tetragonal MgZnO2 [P4/mmm, No. 123], (110) slab, 6.4-Å-thick slab; HSE06@PBE; calculated energy band gap: 2.89 eV [lab value: MgZnO2 (alloy, P63mc): band gap 4.5 eV (film)]
cubic elemental iron [Fm-3m, No. 225], (001) slab, 8.5-Å-thick slab; PBE (remark: doubtful); electronic density of states near the Fermi level (within about 0.2 eV): 2.245 states/eV per atom
Si3Sn2C [P321]; SevenNet-l3i5 (machine-learned potential); G_H: 20.33 GPa; Hill Young's modulus E_H: 55.18 GPa; frequency of the highest optical mode at Γ in the computed cell: 695.1 cm⁻¹; mixing enthalpy with respect to P-6m2 SiSn and P-6m2 SiC: 166.2 meV/atom; ν (Hill average): 0.357; longitudinal wave velocity of the polycrystalline aggregate: 4.553 km/s
thorium monoantimonide, film with its surfaces parallel to the (001) planes, approx. thickness 13 Å, As instead of the outermost Sb; PBEsol; workfunction: 3.23 eV
trigonal BaCaRe2H18 [P-3m1, No. 164]; PET-OMAD-S (machine-learned potential) (remark: doubtful: the cell and its end members may not have kept one structure); mixing enthalpy with respect to P63/mmc CaReH9 and P63/mmc BaReH9: 2.730 meV/atom
PbFCl-type yttrium oxide chloride, neutral vacant Cl site, calculated in a cell of 24 atoms; PBEsol; largest local spin magnetic moment μ_spin: 0.123 μB
triclinic In3GaTe4 [P-1, No. 2], (010) slab, 13.9-Å-thick slab; rev-vdW-DF2 (remark: doubtful: it includes the strain energy of another functional's geometry); surface energy: 0.35 J/m^2
tetragonal copper cadmium germanium selenide, neutral vacant Ge site, 32-atom simulation cell, with respect to the elemental phases; MACE-MPA-0 (machine-learned potential); formation energy: 2.26 eV
monoclinic MgZn5O6 [Cm, No. 8], neutral Mg-on-Zn antisite defect (site 5 of 5), calculated in a cell of 24 atoms; BLYP; calculated max. energy gap near E_F: 1.539 eV; calculated ε(lowest unoccupied) − ε(highest occupied): 1.539 eV
D03 Fe3Ga, (110) slab, 4.0-Å-thick slab; PBEsol; surface energy: 2.17 J/m^2
HfSnTeSSe2, free-standing 2D crystal; PBE; mixing energy relative to isostructural HfSnS2Se2 and HfSnTe2Se2 sheets: 5.381 meV/atom
Cr3AlO4Cl4 [Amm2], sheet, 1 layer; LDA; magnetic moment: 0.75 μB per atom